Simulation summary

Calculations on BiSc3In2N6 in P3m1 with HSEsol yield a theoretical lowest direct band-gap energy E_dir of 2.494 eV and a hole effective mass (harmonic mean over directions) of 0.740 m_e.
With r²SCAN+rVV10, we obtain for kesterite CZTSe in I-4, no. 82 (+1% biaxial strain parallel to (100), zero out-of-plane strain) (remark: doubtful: the gap is so narrow that the bands may be crossed or inverted) a theoretical lowest direct band-gap energy E_dir of 0.043 eV. In the lab, unstrained Cu2ZnSnSe4 (I-4) shows a band gap of 1.04 eV.
Calculations on ScIn2AlN4 in R-3m (at 2 GPa) with DFT-HSE06 yield a theoretical lowest direct band-gap energy E_dir of 2.998 eV.
With HISS, we obtain for tetragonal Ag2ZnO4 in I4_1/a, no. 88 a theoretical lowest direct band-gap energy E_dir of 2.852 eV.
Calculations on monoclinic tetracyanoethylene in P2_1/c, no. 14 (at 0.5 GPa) with HSE06+D3(BJ) yield a theoretical lowest direct band-gap energy E_dir of 3.179 eV.
With DD-RSH-CAM, we obtain for trigonal InAl3SbAs3 in P3m1, no. 156 a theoretical lowest direct band-gap energy E_dir of 1.254 eV.
Calculations on Ga2S2Te in Cc (+3% uniaxial strain along [100]) with B1WC yield a theoretical lowest direct band-gap energy E_dir of 2.676 eV.
With SCAN0, we obtain for tetragonal InGaN2 in P-4m2, no. 115 (biaxially strained by -1% in the (100) plane) a theoretical lowest direct band-gap energy E_dir of 2.260 eV. In experiments on In0.5Ga0.5N (alloy, wurtzite, P63mc), the band gap is 1.75 eV (film, 295 K, optical absorption).
Calculations on cubic NaLiO in F-43m, no. 216 with DFT-r2SCAN yield a theoretical lowest direct band-gap energy E_dir of 3.743 eV.
With GW (G0W0 from HSE06), we obtain for monoclinic RbTlPdF3Br in Pm, no. 6 (biaxially strained by +1% in the (001) plane) a theoretical lowest direct band-gap energy E_dir of 4.898 eV.
With DFT-HSE06, we obtain for rhombohedral Tl2FBr in R-3m, no. 166 a theoretical lowest direct band-gap energy E_dir of 2.920 eV.
With PBEsol+D3(BJ), we obtain for orthorhombic Cu2GeS2Te in Imm2, no. 44 a theoretical lowest direct band-gap energy E_dir of 0.374 eV.
Calculations on SrSnH6 in Fm-3m with DFT-PBEsol yield a theoretical lowest direct band-gap energy E_dir of 2.106 eV.
With mBJ, we obtain for Cu2Al2SeSTe2 in C2 a theoretical lowest direct band-gap energy E_dir of 1.468 eV.
With DFT-HSE06, we obtain for rhombohedral HgGa4Sb4Te in R3m, no. 160 (+2% [11-20] uniaxial strain) a theoretical lowest direct band-gap energy E_dir of 0.381 eV, an E_strain of 2.931 meV per atom and a uniaxial stress (+ tensile, − compressive) of 1.548 GPa.
Calculations on rhombohedral NaPt2Se3 in R-3m, no. 166 with DFT-HSE06 yield a theoretical lowest direct band-gap energy E_dir of 1.343 eV.
With DFT-PBEsol, we obtain for tetragonal BeZnSe2 in I-42d, no. 122 a theoretical lowest direct band-gap energy E_dir of 2.519 eV.
With GW (G0W0 from r²SCAN), we obtain for tetragonal GaAl4N5 in I4/m, no. 87 a theoretical lowest direct band-gap energy E_dir of 5.638 eV.
With DFT-HSE06, we obtain for SnGe3S4 in Pm (+2.4% biaxial strain in the (001) plane) a theoretical lowest direct band-gap energy E_dir of 1.933 eV. Measurements on Ge0.75Sn0.25S (Pnma) find a smallest direct gap of 1.43 eV (nanostructure, diffuse reflectance).
Calculations on KB2TaO6 in R-3 with DFT-HSE06 yield a theoretical lowest direct band-gap energy E_dir of 5.099 eV.
With DFT-PBEsol, we obtain for orthorhombic CsPbBr3 in Pnma a theoretical lowest direct band-gap energy E_dir of 2.855 eV.
Calculations on orthorhombic silica in C222_1, no. 20 (applied [100]–[010] shear of +3.6%) with TASK yield a theoretical lowest direct band-gap energy E_dir of 8.746 eV. Measurements on unstrained SiO2 (P42/mnm) find an optical gap of 8.75 eV (single crystal, 290 K, optical absorption threshold).
Calculations on tetragonal B4P2BiSb in P-4m2, no. 115 with HISS yield a theoretical lowest direct band-gap energy E_dir of 1.293 eV, a hole effective mass (harmonic mean over directions) of 0.226 m_e, a GH of 123.1 GPa, a VRH-averaged elastic modulus E of 284.2 GPa, an elastic constant C11 of 321.9 GPa and an elastic constant C12 of 18.72 GPa.
Calculations on Be4Zn4S5Se3 in P3m1 with r²SCANh yield a theoretical lowest direct band-gap energy E_dir of 3.323 eV.
Calculations on trigonal Sn4HfS4Se6 in P3m1, no. 156 (fixed Sn4GeS4Se6 cell) with SCAN yield a theoretical lowest direct band-gap energy E_dir of 1.301 eV.
With DFT-HSE06, we obtain for orthorhombic HfTi2GeO8 in Cmmm, no. 65 a theoretical lowest direct band-gap energy E_dir of 3.478 eV.
Calculations on CsLiS in R-3m with RS-DDH yield a theoretical lowest direct band-gap energy E_dir of 2.703 eV.
Calculations on orthorhombic Al4As3Sb in Pmm2, no. 25 (at 1.5 GPa) with DSH yield a theoretical lowest direct band-gap energy E_dir of 1.550 eV.
With HISS, we obtain for monoclinic In2ZrF6 in C2/m, no. 12 (-2% [100] uniaxial strain) a theoretical lowest direct band-gap energy E_dir of 3.985 eV.
With TPSSh, we obtain for trigonal MgCdSSe in P3m1, no. 156 a theoretical lowest direct band-gap energy E_dir of 2.233 eV.
With DFT-HSE06, we obtain for rhombohedral B3Al2As4Sb in R3m, no. 160 a theoretical lowest direct band-gap energy E_dir of 0.952 eV, a hole effective mass (harmonic mean over directions) of 0.296 m_e, a GH of 68.50 GPa, a VRH-averaged elastic modulus E of 166.8 GPa, an elastic constant C11 of 193.9 GPa and an elastic constant C12 of 44.43 GPa.
With HISS+SOC, we obtain for CdHg2ZnS4 in R3m a theoretical lowest direct band-gap energy E_dir of 1.648 eV.